First-principles data

[DFT-r2SCAN] BiSe₂Tl in R3̄m, #166: volume = 30.0 Å³ per atom
[DFT-PBE] MAX-phase CGeTi₂: density of states within about 0.2 eV of the Fermi level = 0.391 states/eV per atom
[PET-OMat-S+D3(BJ) (machine-learned potential)] alpha-quartz O₂Si, under biaxial strain of -0.5% in the (0001) plane: volume = 12.5 Å³ per atom [experiment: unstrained O2Si (P3221): volume 12.58 Å³/atom (298 K, diffraction)]
[DFT-PBEsol] AlSc₂ in P6₃/mmc, #194: lattice constant a = 4.850 Å, lattice constant c = 6.088 Å, density = 3.130 g/cm³, mean distance to the nearest neighbour = 2.881 Å [experiment: a = 4.888, c = 6.166 Å (Ni2In type, powder, X-ray diffraction)]
[GLLB-SC] MgO₃Zn₂ in I4̄m2, #119, +4.5% axial strain in the [001] direction: calculated band gap = 3.38 eV [experiment: MgO3Zn2 (alloy, P63mc): band gap 3.99 eV (film, optical transmission)]
[revPBE+D3(BJ)] Ag₂Na in Fd3̄m, #227: volume = 19.9 Å³ per atom [experiment: volume 20.72 Å³/atom (diffraction)]
[PET-OMAD-S (machine-learned potential)] Al₂AsGaN₂ in I4̄m2, #119: shear modulus (Hill average) = 53.89 GPa, Young's modulus (Hill average) = 142.0 GPa, elastic constant C11 = 174.4 GPa, elastic constant C12 = 102.9 GPa, elastic constant C13 = 105.8 GPa, elastic constant C33 = 188.0 GPa
[PET-OMAD-S (machine-learned potential)] Cd2SeS in P-4m2: volume = 26.4 Å³ per atom